Simulation summary

| crystal | symmetry | case | functional | remark | result | expt. |
|---|---|---|---|---|---|---|
| Y₃NaSiS₇ | P6₃ | neutral sodium self-interstitial (Naᵢ), 24 atoms/cell | LDA | - | theoretical widest DOS gap near the Fermi level E_F 1.928 eV; theoretical HOMO-LUMO gap 0.000 eV | - |
| WBa₂O₅ | Pnma | molybdenum incorporated on the tungsten sublattice (Mo_{W}), substitution level 1/4 | r2SCAN+D3(BJ)-ATM | - | theoretical widest DOS gap near the Fermi level E_F 2.759 eV; theoretical HOMO-LUMO gap 2.759 eV | undoped WBa2O5 (Pnma): band gap = 3.9 eV (powder, UV-vis diffuse reflectance) |
| Al₃Ga₂InP₆ | P4̄m2 | - | HSE | - | theoretical widest DOS gap near the Fermi level E_F 2.252 eV; theoretical HOMO-LUMO gap 2.252 eV | - |
| Zn₂Mg₂CsAs₃ | P4̄m2 | neutral interstitial argon (Arᵢ), 32 atoms/cell | r2SCAN+D3(BJ) | - | theoretical widest DOS gap near the Fermi level E_F 1.373 eV; theoretical HOMO-LUMO gap 1.373 eV | - |
| Zn₃HgSe₄ | Pmn2₁ | - | LDA | - | theoretical widest DOS gap near the Fermi level E_F 0.568 eV; theoretical HOMO-LUMO gap 0.568 eV | - |
| AcCsS₂ | R3m | - | HISS | - | theoretical widest DOS gap near the Fermi level E_F 4.137 eV; theoretical HOMO-LUMO gap 4.137 eV | - |
| La3AgO6 | P2/m | - | HSE | doubtful | theoretical widest DOS gap near the Fermi level E_F 2.528 eV | - |
| CuCNS | P6₃mc | rhodium incorporated on the copper sublattice (Rh_{Cu}), 25% Rh doping | HSE | - | theoretical widest DOS gap near the Fermi level E_F 0.923 eV; theoretical HOMO-LUMO gap 0.000 eV | undoped CuCNS (P63mc): band gap = 3.6 eV |